DFT results

Within r²SCAN+D3(BJ), gray As (R-3m) (-1.2% biaxial strain in the (0001) plane) is found to have a computed E_gap of 0.00 eV. When unstrained As (grey amorphous) is measured, the band gap is 1.2 eV (300 K).
Within MS1, Ga3Ru2Ti3 (P-62m) is found to have a computed E_gap of 0.00 eV.
Within hybrid DFT (HSE06), Co4Hf5Ge (P4/mmm) is found to have a computed E_gap of 0.00 eV.
AuCs2As (Cmcm) was studied in SG4, where its computed E_gap equals 0.76 eV.
GeBiSe3 (R-3) was studied in evGW@r²SCAN, where its computed E_gap equals 1.31 eV.
Ti2W2S3Te5 (P3m1) was studied in DFT (r2SCAN), where its computed E_gap equals 0.00 eV.
Within HSE12s, WSiO4 (I41md) (I41md order) is found to have a computed E_gap of 2.09 eV.
CoZn6Pd (P4/mmm) was studied in PBEsol+DMFT, where its computed E_gap equals 0.00 eV.
RbTaP2O8 (C2/m) (+0.5% uniaxial strain along [001]) was studied in DD-RSH-CAM, where its computed E_gap equals 7.32 eV.
Within DFT-PBEsol, AuAg3Ti3 (Cmcm) (Cmcm atomic arrangement with 56% mixed pairs) is found to have a computed E_gap of 0.00 eV.
Within r²SCAN+D3(BJ), BiSCl (Pnma) (lattice fixed to that of BiSBr) is found to have a computed E_gap of 2.21 eV. As measured, unstrained BiSCl (Pnma) has a band gap of 1.89 eV (experimental value quoted from Springer Materials).
InBiSb2Te6 (Imm2) (applied [001]–[010] shear of +3.6%) was studied in DFT (r2SCAN), where its computed E_gap equals 0.00 eV.